First-principles data

C3Ga4 [R-3m, #166] / DFT-PBEsol / volume per atom 12.3 Å^3/atom
Au2MnF6 [P42/mnm] / PBE+U / volume per atom 15.4 Å^3/atom
ordered GaSe0.625S0.375 [P3m1, #156] / r2SCAN+D3(BJ) / volume per atom 23.4 Å^3/atom
PbSSeZn [P3m1, #156], +3% uniaxial deformation along [0001] / rev-vdW-DF2 / volume per atom 25.1 Å^3/atom
As3Ga2In [C222, #21] / MACE-MPA-0+D3(BJ) (machine-learned potential) / volume per atom 24.8 Å^3/atom
B12Dy8Fe2Rh3 [C2/m, #12] / DFT-PBE / volume per atom 14.2 Å^3/atom
carbon [Ia-3, #206], -1.2% isotropic strain within the (110) plane / SCC-DFTB (tight binding) / volume per atom 5.5 Å^3/atom [expt.: unstrained C (Fd-3m): volume = 5.67 Å³/atom (323 K, diffraction)]
cubic calcium titanium trioxide / DFT-PBE / volume per atom 11.7 Å^3/atom [expt.: CaTiO3 (Pnma): volume = 11.17 Å³/atom (298 K, diffraction)]
LaRu3Si2 [P6/mmm], -1% biaxial strain in the (10-10) plane / PET-OMat-S (machine-learned potential) / volume per atom 16.7 Å^3/atom [expt.: unstrained LaRu3Si2 (P63/m): volume = 16.55 Å³/atom (diffraction)]
Co6HfSi6Zr2 [C2/m, #12], -0.75% uniaxial deformation along [100] / DFT-PBE / volume per atom 13.4 Å^3/atom
WNbO4 [Cmmm], at 10 GPa / DFT-PBEsol / volume per atom 11.0 Å^3/atom
AlGaO3 [R-3c, #167] / DFT-PBE / volume per atom 9.5 Å^3/atom